First-principles data

* trigonal Y2CF2 (P-3m1): r2SCAN meta-GGA volumetric mass density 5.15 g/cm3, energy relative to competing phases -105 meV atom⁻¹, cohesion energy 6.23 eV per atom
* hexagonal HfPb2 (P6222): anisotropic Eliashberg theory in PBEsol anisotropic Eliashberg T_c 0.4 K
* rhombohedral Sc5N4S (R-3m): r2SCAN meta-GGA ΔE_f -2.14 eV per atom
* Tl2ZnI4 (P21): HSE06 hybrid DFT computed E_g^dir 3.55 eV
* Ni3In2Ga (P6/mmm): r²SCAN+rVV10 volumetric mass density 8.28 g/cm3, energy relative to competing phases 57 meV atom⁻¹, cohesion energy 4.08 eV per atom, electronic density of states at the Fermi level N(E_F) 0.36 per eV per atom
* CaZn2Al2 (I4/mmm): r2SCAN meta-GGA computed E_gap 0.00 eV
* cubic MgCuSb (F-43m): r²SCAN+rVV10 magnetization M 0.00 μ_B/atom
* Ni3In2Sb (P-6m2): r2SCAN meta-GGA average volume per atom 17.1 Å³ per atom
* huntite-type YAl3(BO3)4: r2SCAN meta-GGA average volume per atom 9.0 Å³ per atom; vs measured: volume = 9.03 Å³/atom (diffraction)
* tetragonal SrPd2Ge2 (I4/mmm): PBEsol with the coupling to phonons Sommerfeld coefficient 11.24 mJ/(mol K²)
* rhombohedral KHf3P4 (R-3m): DFT (PBEsol) line resistivity at 8 nm linewidth and 300 K (square cross-section) 73.2 μΩ-cm
* Li4(O2)F3 (R-3m): derived from VASP (r²SCAN) and from harmonic phonons (PBEsol) PBEsol harmonic phonon heat capacity per unit volume at 298 K 4.02 MJ/(m³·K)
* hexagonal BaTlSn4 (P6/mmm): r²SCAN+rVV10 width of the photon-energy range with indefinite permittivity 0.00 eV, chroma √(a*² + b*²) 1, CIELAB lightness 86, a* 0.00, b* component in CIE L*a*b* color space -1, lowest principal plasma energy 4.04 eV
* PrTiO2N (P212121): r²SCAN+rVV10 ΔE_f -3.02 eV per atom
* zinc blende LiF: r2SCAN meta-GGA magnetization M 0.00 μ_B/atom
* CsCl-type MgTl: r2SCAN meta-GGA volumetric mass density 7.93 g/cm3, energy relative to competing phases 12 meV atom⁻¹, cohesion energy 1.93 eV per atom, electronic density of states at the Fermi level N(E_F) 0.34 per eV per atom
* Ba2Sr2Ti3GeO12 (Pn-3m): DFT (PBEsol) average volume per atom 12.0 Å³ per atom
* hexagonal Na3Li4Mg3Cl13 (P63): r2SCAN meta-GGA volumetric mass density 1.87 g/cm3, energy relative to competing phases 65 meV atom⁻¹, cohesion energy 3.43 eV per atom
* 1H-CaAlSi: r2SCAN meta-GGA energy relative to competing phases -2 meV atom⁻¹
* monoclinic TeI2 (C2/m): r²SCAN+rVV10 with independent particles and HSE06's gap, where absorption reaches 1 per μm E(α = 1 μm⁻¹) 1.13 eV
* tetragonal Li2PbGeS4 (I-42m): r²SCAN, averaged at 300 K avg. m_h* 0.63 mₑ
* InGaS2 (R3m): r²SCAN+rVV10 computed E_P at the smallest direct gap 2.25 eV
* orthorhombic CrAsO4 (Cmmm), transition: Néel: r²SCAN fit to orders, mean field mean-field T_N from exchange constants fitted to magnetic orderings 228 K
* Li5SbSe (P4/mmm): r2SCAN meta-GGA magnetization M 0.00 μ_B/atom
* trigonal YB7O12 (P-3): r2SCAN meta-GGA ΔE_f -2.68 eV per atom
* trigonal Ba8Pt3As (P-3m1): DFT (PBEsol) average volume per atom 45.0 Å³ per atom
* orthorhombic CaMgGaN (Pmmn): r²SCAN+rVV10 magnetization M 0.00 μ_B/atom
* tetragonal AuI2Br (P41212): r²SCAN+rVV10 average volume per atom 33.8 Å³ per atom
* rhombohedral RbNbMoO6 (R3m): HSE06 hybrid DFT computed E_gap 3.37 eV
* monoclinic Li2BiAuSe3 (Cc): r²SCAN+rVV10 average volume per atom 23.2 Å³ per atom
* NaHg (Fd-3m): DFT (PBE) ΔE_f -0.23 eV per atom; vs measured: NaHg (Cmcm): formation enthalpy = -47.3 kJ/mol, or -0.245 eV/atom (powder, 291 K, calorimetry)
* tetragonal NaRaF3 (I4/mcm): r²SCAN+rVV10 ΔE_f -3.64 eV per atom